Computed values

Crystal, Symmetry, Functional, Remark, Result, experiment
HfFr2S3, Cmcm, r²SCAN+rVV10, -, mean Bader atomic volume of francium 42.8 Å^3; mean Bader atomic volume of hafnium 13.6 Å^3; mean Bader atomic volume of sulfur 35.0 Å^3, -
Fr5NaI6, C2/m, r²SCAN+rVV10, -, distance between the nearest sodium and iodine atoms 3.37 Å; distance between the nearest francium and iodine atoms 3.82 Å, -
Be13Yb, Fm-3c, r²SCAN, -, absorptive part of the interband relative permittivity at 3 eV 12; absorptive part of the interband relative permittivity at 5 eV 12, -
PuKRbBr6, Cc, r²SCAN+U, -, saturation magnetization 0.14 T, -
C10H10Cl2, P2_1, r²SCAN+SOC, -, r2SCAN E_g w/ SOC 3.85 eV, -
marcasite CoS2, -, r²SCAN, -, N(E_F) 0.33 per eV per atom, -
MoPa2PbO8, Cmmm, r²SCAN, -, EFG tensor eigenvalue V_zz for Pb 20.0 ×10²¹ V/m²; EFG asymmetry (Pb) 0.77; EFG tensor eigenvalue V_zz for Mo 1.99 ×10²¹ V/m²; EFG asymmetry (Mo) 0.91; Mo quadrupolar coupling constant C_Q (absolute value) 1.06 MHz; highest nuclear quadrupole resonance frequency of molybdenum 0.284 MHz, -
BiBa3Te2O9, P-3m1, r²SCAN, -, absorptive part of the interband relative permittivity at 0.5 eV 0.00; absorptive part of the interband relative permittivity at 0.75 eV 0.00; absorptive part of the interband relative permittivity at 1 eV 0.04; absorptive part of the interband relative permittivity at 1.25 eV 2.0; absorptive part of the interband relative permittivity at 1.5 eV 3.6; absorptive part of the interband relative permittivity at 2 eV 2.1, -
Li2BF5, I4_1/amd, r²SCAN, -, ⟨q_Bader⟩(Li) 0.92 e; ⟨q_Bader⟩(B) 2.53 e; ⟨q_Bader⟩(F) -0.87 e, -
Cr3MnNi12, P4/mmm, r²SCAN, -, saturation magnetization 0.96 T; P(E_F) 19 %, -
CoLi4GeO6, C2, r²SCAN+U, -, net magnetic moment μ 0.08 μB/atom, -
Tl2ZnNp3O12, P-1, r²SCAN+U, -, distance to the convex hull 99 meV atom⁻¹; mass per unit volume 7.16 g cm⁻³, -
WS2, P-6m2, r²SCAN+rVV10, -, n-type DOS effective mass 1.9 m₀; N_C (300 K) 6.8e+19 cm^-3; energy distance from the lowest conduction band to the next 0.21 eV; m_h* 0.79 m₀; hole density-of-states effective mass 0.75 m₀; effective DOS N_v (T = 300 K) 1.6e+19 cm^-3, "WS2 (single layer, P63/mmc): hole mass 0.39 m_e (monolayer, film, 300 K, parabolic fit of ARPES bands)"
Ga5ZnMg2, Pbam, r²SCAN, -, Zn 3d PDOS at E_F (states/eV/Zn atom) 0.011; Ga 4s PDOS at E_F (states/eV/Ga atom) 0.12; Ga 4p PDOS at E_F (states/eV/Ga atom) 0.31, -
SnTlLiSe2, C2/m, HSE06, -, theoretical direct gap E_g^dir 1.43 eV; theoretical fundamental gap including spin–orbit effects 0.84 eV; theoretical min. direct gap (incl. SOC) 1.37 eV, -
CrF5, C2/c, r²SCAN+U+rVV10, -, distance to the convex hull 53 meV atom⁻¹; mass per unit volume 3.43 g cm⁻³, -
CuC10N2H6I4Br2, P-1, r²SCAN+rVV10, -, H 1s orbital occupancy per atom 0.7; band center ε_1s − E_VBM of occupied H states -6.53 eV; I 5p orbital occupancy per atom 4.9; band center ε_5p − E_VBM of occupied I states -1.96 eV; Br 4p orbital occupancy per atom 5.6; band center ε_4p − E_VBM of occupied Br states -1.41 eV, -
V2HgCl4, C2/m, r²SCAN+U+rVV10, -, distance between the nearest vanadium and chlorine atoms 2.49 Å; shortest Hg–Hg bond length 3.54 Å, -
Fe2La2S5, Cmc2_1, r²SCAN shifted to the HSE06 gap, -, "long-wavelength refractive index 2.87; electronic dielectric constant 8.26; refractive index at 589 nm 3.94; long-wavelength birefringence 0.483; double refraction for 589 nm light 2.585; E_onset (direct absorption, α = 1/μm) 2.00 eV", -
Zn5Ni6Ta, Cmmm, r²SCAN, -, width of the photon-energy range with hyperbolic dispersion 0.00 eV; average interband ε₂ between 800 and 2500 nm 34, -
NiZnY2O6, R-3, r²SCAN+U, -, formation energy from the elements -2.53 eV atom⁻¹, -
Np3Te4, I-43d, r²SCAN+rVV10, -, mean Bader atomic volume of neptunium 23.3 Å^3; mean Bader atomic volume of tellurium 35.2 Å^3, -
Ta3Pd2Pt2, Cmmm, r²SCAN, -, spectral reflectance R(λ) at 450 nm 53 %; spectral reflectance R(λ) at 550 nm 58 %; spectral reflectance R(λ) at 633 nm 61 %; spectral reflectance R(λ) at 650 nm 62 %, -
Pt6PdSc, P4/mmm, r²SCAN, -, shear modulus G 83.5 GPa; tensile modulus 224 GPa; negative ratio of transverse to axial strain 0.34; mass per unit volume 17.7 g cm⁻³; inverse volume compressibility 232 GPa; universal anisotropy factor A_U 0.34, -
Al4MgY, Immm, r²SCAN, -, unscreened Drude plasma frequency ħω_p 4.72 eV; smallest principal Drude plasma energy ħω_p 3.98 eV; lowest plasmon frequency 14.15 eV; LSPR quality factor −ε′/ε″ (λ = 633 nm) 0.21; solar absorptance of an opaque sample 35 %; luminous transmittance T_lum for a 10 nm thin film 13 %, -
OsLaNaO6, P312, r²SCAN, -, "effective mass of holes in the a–b plane 20 m₀; m*_h,∥c 2.6 m₀", -
ReLaSrN4, P2_1/m, r²SCAN, -, effective mass m_n* for electrons 4° away from the c axis 0.88 m₀; electron effective mass along b 0.93 m₀; m_e* at 4° from the (100) plane normal 5.7 m₀, -
IrRu4Sc5, P4/mmm, r²SCAN, -, Sc 3d orbital occupancy per atom 1.8; Sc 3d-band center vs. E_F (occupied states) -1.91 eV; Ru 4d orbital occupancy per atom 7.6; Ru 4d-band center vs. E_F (occupied states) -1.65 eV; Ir 5d orbital occupancy per atom 8.1; Ir 5d-band center vs. E_F (occupied states) -2.61 eV, -
EuCe2RaO6, Pmc2_1, r²SCAN, -, net magnetic moment μ 0.70 μB/atom, -
AgErS2, I4_1md, r²SCAN, -, ⟨q_Bader⟩(Ag) 0.46 e; ⟨q_Bader⟩(Er) 1.99 e; ⟨q_Bader⟩(S) -1.23 e, -
BaPuO8Te2, C2/m, r²SCAN+rVV10, -, magnitude of m_s(Pu) with SOC 1.57 Bohr magnetons; total spin magnetic moment with spin-orbit coupling 1.89 μB per formula unit, -
Tb5C2Br9, P2_1/c, r²SCAN+rVV10 shifted to the HSE06 gap, 4f levels left out, "theoretical excess of the optical onset over the energy gap 0.45 eV; E_onset (direct absorption, α = 10/μm) 2.81 eV; direct absorption coefficient at 589 nm 0.39 per μm; η_max of an ideal 0.5 μm thick solar cell (direct transitions only) 15.6 %", -